Calculated properties

Task: estimate the DFT-r2SCAN result for ScLiTe2 (R3m).
Answer: heat of formation -1.37 eV atom⁻¹

Experiment gives Sb2S2Se (alloy, Pnma) a band gap of 1.42 eV (film, optical transmission).
Q: What does HSE12 give for Sb2S2Se (R-3m, rhombohedral)?
A: The calculated Eg (direct) is 1.029 eV.

Task: estimate the r2SCAN+SOC result for PdPt5Ag2 (Immm, orthorhombic) (+1.6% uniaxial strain along [001]).
Answer: electronic density of states near the Fermi level (within about 0.2 eV) 0.856 states/eV per atom

Task: estimate the SCAN+rVV10 result for Zr2AuAg (I4/mmm, tetragonal) (on the lattice of Zr2AuZn).
Answer: electronic density of states near the Fermi level (within about 0.2 eV) 0.927 states/eV per atom and average Fermi velocity 5.356 10⁵ m/s